Simulation summary

Compound; Symmetry; System; Method; Remark; Calculated electronic band gap [eV]; measured
Al₂MgGeO₆; P-3m1, No. 164; -; HSE06+D3(BJ); -; 1.58; -
TiWS₄; P-6m2, No. 187; -; HSE12s; -; 0.00; -
C5H10N2O5; C2/c; at 1 GPa; evGW0@r2SCAN; -; 8.56; -
Ti₃SiC₄; P-6m2, No. 187; cell parameters taken from Ge₃SiC₄; rev-vdW-DF2; -; 0.00; -
Al₄Ag₅; Immm, No. 71; +2.4% (010) biaxial strain, out-of-plane dimension fixed; rMS-RPBEl; -; 0.00; -
AuYOTe; Cmme, No. 67; -; GGA-PBEsol; doubtful: the gap is so narrow that the bands may be crossed or inverted; 0.14; -
ordered Mg₀.₅Hg₀.₅Se; Cm, No. 8; -; HSEsol; -; 1.01; -
Mn₂Ba₃S₆; I4/mmm, No. 139; collinear AFM, moments changing sign from one (110) plane to the next; HSE; -; 0.00; -
CoNi₃; P6₃/mmc, No. 194; +2.4% (0001) biaxial strain, out-of-plane dimension fixed; HISS; -; 0.00; -
Hg₃Be₄S₆Se; R3m, No. 160; -; HSE; -; 1.26; -
ordered Mg₀.₈Zn₀.₂S₀.₂Se₀.₈; P1, No. 1; uniaxial [001] strain of -3%, laterally clamped; HSE; -; 3.53; -
ZnIr₇; Fm-3m, No. 225; -; SCAN; -; 0.00; -
Cd3Zn2Te5; Cm; -; DSH; -; 1.90; Zn0.40Cd0.60Te (alloy, F-43m): band gap 1.84 eV (film, 4.5 K, exciton photoluminescence plus binding energy)
ordered Mg₀.₅Cd₀.₂₅Zn₀.₂₅S; P3m1, No. 156; +2.4% (0001) biaxial strain, out-of-plane dimension fixed; r²SCAN; -; 2.39; -
SnRbTe₂; I4/mcm, No. 140; cell parameters taken from KSnTe₂; r²SCAN; -; 0.00; -
CuAs₂O₆; P-1, No. 2; uniaxial [010] strain of -2.4%, laterally clamped; CAM-B3LYP; -; 7.19; -
SnBi₄Te₄; C2/m, No. 12; -; MS-B86bl; -; 0.00; -
MoV₂S₈; Cmm2, No. 35; -; TASK; -; 0.00; -
Co6Al5Ga3; Pm; Pm order with 75% unlike pairs; r2SCAN+rVV10; -; 0.00; -
silver aluminium diselenide; P-4m2, No. 115; under biaxial strain of -3% in the (001) plane; HSE; -; 1.92; unstrained AgAlSe2 (I-42d): band gap 2.55 eV
CaMgCd2Al2; P-3m1; -; HSE; -; 0.00; -
SbNSe; P2₁/c, No. 14; under biaxial strain of +2% in the (001) plane; HSE06+D3(BJ); -; 1.59; -
In₆Sr₄O₁₂S; I-43m, No. 217; -; PBEsol+D3(BJ); -; 1.54; -
Re₂Ba₆N₆O; R-3, No. 148; under biaxial strain of -0.8% in the (0001) plane; HSE; -; 0.00; -
Nd₂CN₂O₂; P-3m1, No. 164; -; HSE; -; 4.58; -
NbTlBa₂O₆; Fm-3m, No. 225; -; HSE; -; 3.82; -
ZnPd₄Sr₂Ge₃; P-4m2, No. 115; cell parameters taken from Sr₂Pd₄ZnSi₃; HSE; -; 0.00; -
MnP-type molybdenum monoarsenide; -; [001]–[010] shear strain: +2.25%; HSE; -; 0.00; -
C₁₈H₁₆N₂O₄; P-1, No. 2; under biaxial strain of -2% in the (100) plane; HSE06+D3; -; 3.54; -
Mg2CdGeS4; Cm; +3% biaxial strain in the (001) plane, other dimensions held; vdW-DF-C09; -; 0.17; -
ordered CaHf₀.₅Ti₀.₅O₃; I4/m, No. 87; under an applied pressure of 3 GPa; LDA+U; -; 3.35; -
Mn5Co6Al; Cmmm; -; PBEsol+DMFT; -; 0.00; -